compound & symmetry & system & experiment & functional & remark & ω_max(Γ) [cm⁻¹] \\
\hline
As4MgNa2Rb2Zn3 & Fmm2 & under 1.5 GPa pressure & - & DFT (r2SCAN) & without LO-TO splitting & 313 \\
3R-S2W & R3m & under biaxial strain of +1.5% in the (0001) plane & S2W (P63/mmc): highest zone-centre phonon = 438 cm⁻¹ (at 300 K, by infrared reflectance, on a pressed pellet) & rev-vdW-DF2 & without LO-TO splitting & 417 \\
IO3Rb & R3m & - & - & DFT (PBEsol) & without LO-TO splitting & 703 \\
TiRuAl2 intermetallic & F-43m & under 12 GPa pressure & - & DFT (r2SCAN) & without LO-TO splitting & 421 \\
CdAgZn intermetallic & P-6m2 & - & - & DFT (r2SCAN) & without LO-TO splitting & 165 \\
BeZn4S4Te & R3m & - & - & DFT (r2SCAN) & without LO-TO splitting & 592 \\
Ta2Mn2Ir3Rh intermetallic & Fmmm & - & - & DFT (PBEsol) & doubtful: it relaxed to a cell whose proportions differ from the given one's by over 8%; without LO-TO splitting & 243 \\
TiNbGe4 (titanium niobium germanide) & F222 & - & - & hybrid DFT (HSE06) & without LO-TO splitting & 291 \\
Cd2HgZnS4 (cadmium mercury zinc sulfide) & Pmm2 & - & - & hybrid DFT (HSE06) & without LO-TO splitting & 306 \\
InGaSeTe & P3m1 & - & - & DFT (LDA) & without LO-TO splitting & 260 \\
AlAsIn2Sb4 & Pm & - & - & DFT (r2SCAN) & without LO-TO splitting & 316 \\
CdTiWO6 (cadmium titanium tungsten oxide) & P312 & - & - & hybrid DFT (HSE06) & without LO-TO splitting & 823 \\
Zr2CdC (zirconium cadmium carbide) & P63/mmc & - & - & DFT (PBEsol) & without LO-TO splitting & 581 \\
Be2PN3 & Cmc21 & -0.75% uniaxial strain along [001] & - & DFT (PBEsol) & without LO-TO splitting & 1016 \\
BrCsF2 & R-3m & under biaxial strain of -0.75% in the (0001) plane & - & DFT (r2SCAN) & without LO-TO splitting & 448 \\
RbSrSbCl6 & P312 & on the lattice of RbCaSbCl6 & - & hybrid DFT (HSE06) & without LO-TO splitting & 250 \\
B2 AlCo & Pm-3m & under biaxial strain of +1% in the (111) plane & - & EAM (force field) & without LO-TO splitting & 298 \\
Rh5Cu intermetallic & P4/mmm & under 4 GPa pressure & - & MACE-MPA-0 (machine-learned potential) & without LO-TO splitting & 231 \\
L12 Rh3Zr & Pm-3m & - & - & HSE03 & without LO-TO splitting & 218 \\
NaLiZrSe3 (sodium lithium zirconium selenide) & C2/m & +1.6% biaxial (001) strain at constant perpendicular cell length & - & DFT (PBEsol) & without LO-TO splitting & 269 \\
Ga2InPSb2 & P3m1 & - & - & DFT (r2SCAN) & without LO-TO splitting & 337 \\
PtAg3 intermetallic & Pm-3m & +2% uniaxial deformation along [111] & - & EAM (force field) & without LO-TO splitting & 195 \\
Zn2P & Fm-3m & - & - & DFT (LDA) & without LO-TO splitting & 186 \\
orthorhombic BeN2Si & Pna21 & under biaxial strain of +0.8% in the (001) plane & - & DFT (PBEsol) & without LO-TO splitting & 916 \\